Simulation summary

crystal & symmetry & system & method & remark & result & experimental value \\
\hline
ordered Cd0.5Zn0.5Ga2O4 & No. 216 & - & rSCAN & doubtful & reciprocal of the direction-averaged inverse hole effective mass 1.976 mₑ & - \\
CuAu-ordered GaAlAs2 & P-4m2 & -1% biaxial strain in the (001) plane & rSCAN & - & reciprocal of the direction-averaged inverse hole effective mass 0.193 mₑ; elastic strain energy 2.418 meV atom⁻¹; avg. in-plane stress (+ = tension) -1.306 GPa & - \\
AlBN2 & No. 25 & at 1.5 GPa & GLLB-SC & doubtful & reciprocal of the direction-averaged inverse hole effective mass 1.132 mₑ & - \\
ordered Ge0.5Si0.5ZrO4 & No. 35 & on the lattice of HfZr2SiO8 & PBE & - & reciprocal of the direction-averaged inverse hole effective mass 2.273 mₑ & - \\
LaScB2O6 & R-3 & - & SCAN & - & reciprocal of the direction-averaged inverse hole effective mass 1.881 mₑ & - \\
α-germanium monosulfide & - & -1.5% biaxial strain in the (100) plane & rev-vdW-DF2 & - & reciprocal of the direction-averaged inverse hole effective mass 0.434 mₑ; elastic strain energy 3.555 meV atom⁻¹; avg. in-plane stress (+ = tension) -1.738 GPa & unstrained GeS (orthorhombic layered, Pnma): hole mass = 1.59 m_e (along b, 77 K, ARPES) \\
O6PbSrTi2 & No. 123 & +1.5% biaxial strain in the (001) plane & PBEsol & doubtful & reciprocal of the direction-averaged inverse hole effective mass 1.645 mₑ & - \\
anti-Ruddlesden-Popper OSb2Sr4 & No. 139 & - & mBJ & - & reciprocal of the direction-averaged inverse hole effective mass 0.369 mₑ & - \\
ordered Sc0.5In0.25Al0.25N & No. 12 & +4.5% shear strain between [100] and [010] & PBE & - & reciprocal of the direction-averaged inverse hole effective mass 0.619 mₑ; elastic strain energy 5.706 meV atom⁻¹; shearing stress (τ) 3.650 GPa & - \\
titanium dioxide & No. 62 & - & r2SCAN & - & reciprocal of the direction-averaged inverse hole effective mass 2.759 mₑ & TiO2 (anatase, I41/amd): hole mass = 0.8 m_e \\
ClIInNa & No. 123 & - & revPBE & - & reciprocal of the direction-averaged inverse hole effective mass 0.253 mₑ & - \\
GaN4Sc2Y & No. 123 & +1.5% biaxial strain in the (001) plane, other dimensions held & PBE & - & reciprocal of the direction-averaged inverse hole effective mass 0.352 mₑ; elastic strain energy 5.964 meV atom⁻¹; avg. in-plane stress (+ = tension) 5.208 GPa & - \\
AlBiO3 & No. 160 & - & revPBE & - & reciprocal of the direction-averaged inverse hole effective mass 1.407 mₑ & - \\
BiNaO2 & No. 15 & +1.5% uniaxial strain along [001], other dimensions held & PBE+D4 & - & reciprocal of the direction-averaged inverse hole effective mass 0.463 mₑ; elastic strain energy 1.499 meV atom⁻¹; applied uniaxial stress (σ > 0 for tension) 2.034 GPa & - \\
ordered W0.5Mo0.5S1.5Se0.5 & No. 156 & - & GFN1-xTB (tight binding) & - & reciprocal of the direction-averaged inverse hole effective mass 0.711 mₑ & - \\
alpha-BeCl2 & Ibam & +2% biaxial strain in the (100) plane, other dimensions held & LDA & - & reciprocal of the direction-averaged inverse hole effective mass 3.042 mₑ & - \\